At the B3LYP level, BaAg$_{2}$SnS$_{4}$ [I222, no. 23] shows a calculated band gap of 1.9 eV. In the lab, it shows a band gap of 1.77 eV (powder, UV-Vis-NIR diffuse reflectance).